Calculated properties

| Formula | Space group | Case | Theory | Remark | Result | measured |
|---|---|---|---|---|---|---|
| Al2PAs | R3m | - | GFN1-xTB (tight binding) | - | volume 21 Å³/atom | - |
| Cs3YI3Br3 | R3m | at a pressure of 1 GPa | PET-OMAD-S (machine-learned potential) | - | volume 46 Å³/atom | - |
| GeSiCSn | P3m1 | - | RPBE | - | volume 20 Å³/atom | - |
| cubic perovskite PbTiO3 | - | - | rev-vdW-DF2 | - | volume 12 Å³/atom | PbTiO3 (P4mm): volume 12.62 Å³/atom (298 K, diffraction) |
| Ga2AlSb3 | C2/m | ε_biax = +2% in the (001) plane | r²SCAN | - | longest distance from Sb to its first shell of neighbours 3.202 Å; strain normal to the (001) plane -1.239 % | - |
| RuNbN | P3m1 | - | GGA-PBE | - | formation energy -0.2 eV/atom | - |
| HfNbO4 | Pmn2_1 | - | vdW-DF2 | doubtful: it includes the strain energy of another functional's geometry | formation energy -3.2 eV/atom | - |
| Zr3CN | R3c | +2% biaxial (10-10) strain at constant perpendicular cell length | PET-OMAD-S (machine-learned potential) | - | energy relative to the unstrained cell 13.33 meV/atom; mean in-plane stress, positive in tension 7.235 GPa | - |
| Nb3WC2 | Cm | -0.5% uniaxial strain parallel to [001] | r²SCAN | - | volume 14 Å³/atom | - |
| rutile HfO2 | - | - | SevenNet-l3i5 (machine-learned potential) | - | volume 13 Å³/atom | HfO2 (P21/c): volume 11.53 Å³/atom (diffraction) |
| Mo2Se3Te | P3m1 | - | PBE+D3(BJ) | without LO-TO splitting | highest zone-center phonon 343 cm-1 | - |
| Hg2CrO4 | C2/c | - | r²SCAN+rVV10 | - | mean distance from the Cr site to its 4 nearest neighbours 1.665 Å | - |